* Nb2InC [R3m]: DFT-PBEsol phonon contribution to the basal-plane electrical resistivity at 300 K 13.62 micro-ohm cm, phonon contribution to the c-axis resistivity at 300 K 53.62 micro-ohm cm, dimensionless electron–phonon coupling λel-ph 0.287, electron mean free path λ (300 K) 8.973 nm
* ZrAuIn [P6₃/mmc, No. 194]: DFT-r2SCAN phonon contribution to the basal-plane electrical resistivity at 300 K 35.56 micro-ohm cm, phonon contribution to the c-axis resistivity at 300 K 40.14 micro-ohm cm, dimensionless electron–phonon coupling λel-ph 0.443, electron mean free path λ (300 K) 6.413 nm
* WMo₃ [P4/nmm, No. 129]: DFT-PBEsol phonon contribution to the basal-plane electrical resistivity at 300 K 5.791 micro-ohm cm, phonon contribution to the c-axis resistivity at 300 K 6.932 micro-ohm cm, dimensionless electron–phonon coupling λel-ph 0.376, electron mean free path λ (300 K) 12.83 nm
* Hf2CP [P63/mmc]: DFT-r2SCAN phonon contribution to the basal-plane electrical resistivity at 300 K 18.96 micro-ohm cm, phonon contribution to the c-axis resistivity at 300 K 104.3 micro-ohm cm, dimensionless electron–phonon coupling λel-ph 0.448, electron mean free path λ (300 K) 5.644 nm
* Ni₃Sn [I4/mmm, No. 139]: DFT-PBEsol phonon contribution to the basal-plane electrical resistivity at 300 K 9.538 micro-ohm cm, phonon contribution to the c-axis resistivity at 300 K 4.773 micro-ohm cm, dimensionless electron–phonon coupling λel-ph 0.141, electron mean free path λ (300 K) 13.61 nm; vs experiment: Ni3Sn (P63/mmc): resistivity 6.5 μΩ cm (single crystal, 300 K, resistivity with current along c)
* YRh₂B₂C [I4/mmm, No. 139]: DFT-r2SCAN phonon contribution to the basal-plane electrical resistivity at 300 K 17.09 micro-ohm cm, phonon contribution to the c-axis resistivity at 300 K 21.46 micro-ohm cm, dimensionless electron–phonon coupling λel-ph 0.392, electron mean free path λ (300 K) 8.168 nm
* Li₆InSn [P-6m2, No. 187], fixed Mg₆InSn cell: DFT-r2SCAN phonon contribution to the basal-plane electrical resistivity at 300 K 65.55 micro-ohm cm, phonon contribution to the c-axis resistivity at 300 K 46.23 micro-ohm cm, dimensionless electron–phonon coupling λel-ph 0.988, electron mean free path λ (300 K) 3.301 nm
* Ti₂MoCu [P4/mmm, No. 123], fixed Ti₂MoAl cell: DFT-r2SCAN phonon contribution to the basal-plane electrical resistivity at 300 K 39.75 micro-ohm cm, phonon contribution to the c-axis resistivity at 300 K 33.92 micro-ohm cm, dimensionless electron–phonon coupling λel-ph 0.701, electron mean free path λ (300 K) 2.817 nm
* ZrTiC2 [P-3m1], on the lattice of ZrTiN2: DFT-r2SCAN phonon contribution to the basal-plane electrical resistivity at 300 K 29.39 micro-ohm cm, phonon contribution to the c-axis resistivity at 300 K 20.35 micro-ohm cm, dimensionless electron–phonon coupling λel-ph 0.246, electron mean free path λ (300 K) 13.72 nm
* Hf₂InC MAX phase, at 12 GPa: DFT-PBEsol phonon contribution to the basal-plane electrical resistivity at 300 K 7.930 micro-ohm cm, phonon contribution to the c-axis resistivity at 300 K 36.51 micro-ohm cm, dimensionless electron–phonon coupling λel-ph 0.154, electron mean free path λ (300 K) 17.43 nm; vs experiment: Hf2InC (211 MAX phase, P63/mmc) at ambient pressure: resistivity 55 μΩ cm (300 K); Hf2InC (P63/mmc) at ambient pressure: resistivity 19 μΩ cm (300 K)
* CaPd2Au4 [I4/mmm]: DFT-r2SCAN phonon contribution to the basal-plane electrical resistivity at 300 K 10.26 micro-ohm cm, phonon contribution to the c-axis resistivity at 300 K 19.16 micro-ohm cm, dimensionless electron–phonon coupling λel-ph 0.203, electron mean free path λ (300 K) 17.66 nm
* SrScSb [P4/nmm, No. 129]: DFT-PBEsol (remark: doubtful) phonon contribution to the basal-plane electrical resistivity at 300 K 98.73 micro-ohm cm, phonon contribution to the c-axis resistivity at 300 K 137.1 micro-ohm cm, dimensionless electron–phonon coupling λel-ph 0.351, electron mean free path λ (300 K) 3.245 nm
* Nb4VC2N3 [P-6m2]: DFT-r2SCAN phonon contribution to the basal-plane electrical resistivity at 300 K 35.31 micro-ohm cm, phonon contribution to the c-axis resistivity at 300 K 474.6 micro-ohm cm, dimensionless electron–phonon coupling λel-ph 0.565, electron mean free path λ (300 K) 3.517 nm
* Y3O [P6322], on the lattice of Sc3O: DFT-PBEsol phonon contribution to the basal-plane electrical resistivity at 300 K 104.2 micro-ohm cm, phonon contribution to the c-axis resistivity at 300 K 44.41 micro-ohm cm, dimensionless electron–phonon coupling λel-ph 0.876, electron mean free path λ (300 K) 1.668 nm
* Ti₂C [R-3m, No. 166]: DFT-PBEsol phonon contribution to the basal-plane electrical resistivity at 300 K 20.19 micro-ohm cm, phonon contribution to the c-axis resistivity at 300 K 38.74 micro-ohm cm, dimensionless electron–phonon coupling λel-ph 0.320, electron mean free path λ (300 K) 5.827 nm
* AlSc₃Ru₂ [P4/mmm, No. 123], fixed MgSc₃Ru₂ cell: DFT-PBEsol phonon contribution to the basal-plane electrical resistivity at 300 K 10.45 micro-ohm cm, phonon contribution to the c-axis resistivity at 300 K 13.77 micro-ohm cm, dimensionless electron–phonon coupling λel-ph 0.279, electron mean free path λ (300 K) 11.37 nm